First-principles data

- rhombohedral LaKS$_2$ in R$\bar{3}$m: r2SCAN meta-GGA electronic permittivity 4.39
- trigonal HfNa$_2$F$_6$ in P$\bar{3}$1m, gap: HSE06, wavelength: 589, thickness: 500: an independent-particle absorption spectrum (r2SCAN, shifted to HSE06's gap) computed height of the onset of absorption above the band gap 0.10 eV, spread of the onset of absorption between polarisations 0.16 eV
- trigonal Mo$_2$InKO$_8$ in P$\bar{3}$m1: r2SCAN meta-GGA volume 17.7 Å³/atom; vs experiment: Mo2InKO8 (Pnma): volume = 15.81 Å³/atom (diffraction)
- orthorhombic Pb$_2$O$_4$C in P2$_1$2$_1$2$_1$, gap: HSE06, wavelength: 589, thickness: 500: r2SCAN+rVV10 with independent particles and HSE06's gap, at 589 nm refractive index at 589 nm, if that lies below the direct gap 2.16, birefringence at 589 nm, if that lies below the direct gap 0.153
- TaNb2InC2 in P63/mmc: r2SCAN meta-GGA density 9.91 g/cm³, energy above competing phases -18 meV/atom, cohesive energy 7.02 eV/atom, states at Fermi level 0.24 per eV per atom
- orthorhombic La$_3$Si$_2$I$_2$ in Immm: r2SCAN+rVV10 energy of formation -1.20 eV/atom
- cubic MoBaO$_3$: r2SCAN meta-GGA largest atomic moment 0.82 μB, magnetisation 0.00 T, size of the spin polarisation at Fermi level 0.0 %, lead of parallel spins over the best other order -112 meV per magnetic atom
- orthorhombic Li$_2$CsAs in Pmmn: r2SCAN+rVV10 energy of formation -0.72 eV/atom
- SrMn2N2 in I4/mmm: HSE06 hybrid DFT computed band gap 1.60 eV
- monoclinic InSe: HSE06 hybrid DFT computed band gap 1.58 eV; vs experiment: InSe (R3m): band gap = 1.35 eV (at an unstated temperature, from exciton peaks in transmission)
- Na11Hg2Cd2 in Cmm2: r2SCAN, from the optical spectrum plasma energy of the free electrons 5.30 eV
- BaIBr2 in C2/m: HSE06 hybrid DFT computed band gap 2.70 eV
- tetragonal Rh$_2$CsAs$_2$ in I4/mmm: r2SCAN meta-GGA volume 24.0 Å³/atom
- TiS2 in P-3m1: DFT-LDA energy of formation -1.39 eV/atom; vs experiment: formation enthalpy = -407 kJ/mol (powder, thermochemical tables of Kubaschewski et al.)
- rock-salt HfC: DFT (PBEsol) product of λ and the phonons' mean square energy 490 meV², logarithmic mean energy of the phonons that couple 38.5 meV
- cubic InBr in Fm$\bar{3}$m: optB86b-vdW density 4.55 g/cm³, energy above competing phases 42 meV/atom; vs experiment: InBr (orthorhombic, Cmcm): density = 4.96 g/cm³
- trigonal ordered Ge$_{0.75}$Si$_{0.25}$ in P3m1: r2SCAN+rVV10 net moment 0.00 μB/atom
- Mg6NiGe2H6 in P-3m1: r2SCAN meta-GGA (remark: the magnetic order is undecided) net moment 0.00 μB/atom
- hexagonal TiSb in P6/mmm: r2SCAN meta-GGA volume 21.8 Å³/atom; vs experiment: TiSb (P63/mmc): volume = 22.91 Å³/atom (diffraction)
- tetragonal Al$_4$AuPt in P4/mmm: r2SCAN meta-GGA density 7.84 g/cm³, energy above competing phases -11 meV/atom, cohesive energy 4.65 eV/atom, states at Fermi level 0.34 per eV per atom
- monoclinic CaS$_2$C$_2$N$_2$ in C2/c: r2SCAN+rVV10 energy of formation -0.54 eV/atom
- orthorhombic CdCaLi in Pnma, wavelength: 350, thickness: 10: PBEsol, from the optical spectrum plasma energy of the free electrons 4.33 eV
- Na2TiO3 in C2/c: r2SCAN meta-GGA net moment 0.00 μB/atom
- KRuAs in P4/nmm: isotropic Eliashberg theory in PBEsol superconducting temperature by isotropic Eliashberg theory 0.0 K